With PBE, we obtain for the (0001) surface of NaCu4S4 (space group P-3m1) a γ_surf of 0.35 J m-2. Calculations on WIr2 (space group P21/m) with LDA yield a V/N of 14.2 Å³/atom. Calculations on RhPdGe2 (space group P21/c) with r²SCAN yield a formation enthalpy of -0.51 eV/atom. With r2SCAN+D4, we obtain for the (001) surface of YOBr (space group P4/nmm) an ionisation energy of 7.55 eV. Calculations on Ba3Te2O9 (space group P63/mmc) with r²SCAN yield a V/N of 15.3 Å³/atom. As measured, it has a volume of 15.19 Å³/atom (diffraction). With r²SCAN, we obtain for the lithium gallium oxide LiGa3O5 (space group C2/m, monoclinic) a magnetic moment of 0.00 μB per atom. With r²SCAN, we obtain for Al4CO4 (space group Cmc21, orthorhombic) a ρ_calc of 2.74 g/cm³, an energy above the lowest-energy combination of other phases of 37 meV/atom and an E_coh per atom of 6.18 eV/atom. With r2SCAN+rVV10, we obtain for a (103) slab of sodium calcium bismuth oxide Na3Ca2BiO6 (space group Fddd, orthorhombic) a γ_surf of 0.89 J m-2. Calculations on tetragonal Ba2DyCu3O6 with r²SCAN yield a V/N of 14.7 Å³/atom. Calculations on 30-nm-thick Ba-doped Al5Ga17In14N36 with VASP (HSE06 on PBE+U geometries) yield a trap energy ET − EV of 1.126 eV, an energy barrier for electron capture of 0.126 eV, a log10 of the SRH recombination lifetime of -8.39 s and a log10 of the IQE at an injection current density of 10 A/cm² of -0.791 %. Calculations on interstitial H in Pr2YPt2 (space group C2/m) with r²SCAN (remark: 4f moments left out) yield an interstitial hydrogen binding energy of 0.83 eV, a ΔV_rel(H_i) of 2.9 Å³ and a M_tot(host cell + one H atom) − M_tot(host cell) of -0.74 Bohr magnetons. With the study of doping limits (r2SCAN+rVV10, against HSE06's band edges), we obtain for the cesium lutetium sulfide CsLuS2 (space group R-3m, rhombohedral) a p-type Fermi-level pinning energy above the valence-band maximum of -0.36 eV and an EC − EF at the n-type doping limit of -0.79 eV. Calculations on KBaSc(BO3)2 (space group R3m, rhombohedral) with PBEsol yield a magnetic moment of 0.00 μB per atom. With r²SCAN, we obtain for ordered Ba0.5Sr0.5TiO3 (space group I4mm, tetragonal) a ρ_calc of 5.56 g/cm³, an energy above the lowest-energy combination of other phases of 8 meV/atom and an E_coh per atom of 6.45 eV/atom. Calculations on the beryllium gallium iodide BeGa2I4 (space group P21, monoclinic) with r²SCAN yield a magnetic moment of 0.00 μB per atom. Calculations on Ga2AsSb on +2.5%-strained GaInAs2 (cation first) with PBEsol yield a barrier strain magnitude of 2.28 %.